Computed values

CoPdAgIn (space group No. 47) / MACE-MPA-0 (machine-learned potential) / atomic volume 16.3 A^3/atom
SrLaZn3In (space group P3m1) / PBEsol / atomic volume 24.7 A^3/atom
HgPbSnSe3 (space group No. 156) / r2SCAN / atomic volume 26.7 A^3/atom
InS (space group No. 58), +1.6% equibiaxial strain in (001) / r2SCAN / atomic volume 25.6 A^3/atom; vs lab value: unstrained InS (Pnnm): volume 23.29 Å³/atom (diffraction)
AuSn2 (space group No. 58) / r2SCAN / atomic volume 25.3 A^3/atom; vs lab value: AuSn2 (Pbca): volume 23.88 Å³/atom (diffraction)
ZrNiCuSi2 (space group No. 119) / SevenNet-l3i5 (machine-learned potential) / atomic volume 14.2 A^3/atom
W2Ru5Ir (space group No. 38) / PET-OMAD-S (machine-learned potential) / atomic volume 13.9 A^3/atom
KClF2 (space group C2/m) / PBEsol / atomic volume 22.2 A^3/atom
tetragonal scheelite BiVO4 / AM05 / atomic volume 12.7 A^3/atom; vs lab value: BiVO4 (Pbcn): volume 13.46 Å³/atom (diffraction)
ZnSn2O5 (space group No. 63) / PBEsol / atomic volume 13.1 A^3/atom
Fe2CoGe (space group P4/mmm), +1% biaxial strain in the (100) plane / PBEsol / atomic volume 11.3 A^3/atom
ordered W0.5Mo0.5Rh (space group No. 123) / SOGGA / atomic volume 14.3 A^3/atom
TaVCN (space group No. 44) / MACE-MPA-0 (machine-learned potential) / atomic volume 10.2 A^3/atom
SrNi2As2 (space group No. 139), +1.5% equibiaxial strain in (100) / optB88-vdW / atomic volume 18.9 A^3/atom
Al5P2As2Sb (space group No. 160) / r2SCAN / atomic volume 23.1 A^3/atom
ZrTiSe2Te2 (space group No. 156) / r2SCAN+rVV10 / atomic volume 26.5 A^3/atom